DFT results

Compound  Space group  Case  Functional  Remark  Atomic volume [Å^3/atom]  experiment
wurtzite SiGe  P63mc  -  PET-OMat-S (machine-learned potential)  -  21.9  -
LiRuAs2O6  R3  -  HISS  not the ground state; doubtful  13.3  -
In4P3Sb  Amm2  -  LDA  -  27.0  -
In3Al2P2As3  Imm2  -  PBEsol  -  24.8  -
PdPt5Sn2  I4/mmm  -  r2SCAN  -  16.2  -
GeTi3C3Sn  Amm2  -  PET-MAD-S 1.6 (machine-learned potential)  -  16.2  -
ilmenite-type ZnSnO3  R-3  +3% biaxial strain in the (0001) plane  PBEsol  -  11.8  -
HfNi3  Pm-3m  -  LDA  -  11.9  -
MgZn2O3  P3m1  +4.5% biaxial strain in the (0001) plane  PBEsol  -  12.5  -
ScGaN2  R3m  -  PBEsol  -  12.8  -
CaAuInGa  C2/m  at 3 GPa  PET-OMat-S (machine-learned potential)  -  21.4  -
AuAg4  I4/m  at 2.5 GPa  r2SCAN  -  17.0  -
niobium disulphide (NbS2)  C2/m  -  rVV10  -  19.9  -
pyrite-type silicon dioxide  Pa-3  -  AM05  -  7.4  SiO2 (P3221): volume 12.54 Å³/atom (diffraction)
NbVW2  Fm-3m  -  vdW-DF-C09  -  15.5  -
NiAs-type SnCu  P63/mmc  -  GAM  -  20.3  volume 19.33 Å³/atom (diffraction)
Zr3SnO8  P-43m  -  r2SCAN  -  11.2  -
VMo3N4  P-6m2  -  r2SCAN  -  9.6  -
Zr2VAl3  R-3m  -  r2SCAN  -  17.7  -
CaScTiPt2  I-4m2  -  PET-OMAD-S (machine-learned potential)  -  20.7  -
lanthanum lutetium oxide (LaLuO3)  P-6m2  -  LDA  -  19.2  -
Ta5Cr  C2/m  +2% uniaxial strain along [001]  HSEsol  -  16.8  -
Mg3SeS2  Cmcm  -  WC  -  18.9  -
barium zincate (BaZnO2)  Cmcm  at 5 GPa  rigid-ion Morse (force field)  -  14.7  BaZnO2 (P3121) at ambient pressure: volume 16.84 Å³/atom (diffraction)
InAlP2  P-4m2  +1% biaxial strain in the (001) plane  GFN1-xTB (tight binding)  -  23.9  -
TiSnS4  P-3m1  -  MACE-MPA-0+D3(BJ) (machine-learned potential)  -  20.3  -
BeAg2PbS4  I-4  -  r2SCAN  -  21.9  -
NiLi7  Fm-3m  -  LAK  -  16.7  -
HgGaTeI  P3m1  -  rVV10  -  34.6  -
ScAgCuIn  F-43m  -  HISS  -  17.9  -
L12 NbIr3  -  +0.75% biaxial strain in the (001) plane  r2SCAN  -  15.0  unstrained NbIr3 (Pm-3m): volume 14.75 Å³/atom (diffraction)
NbTi3C4  Cmmm  -  HISS  -  10.2  -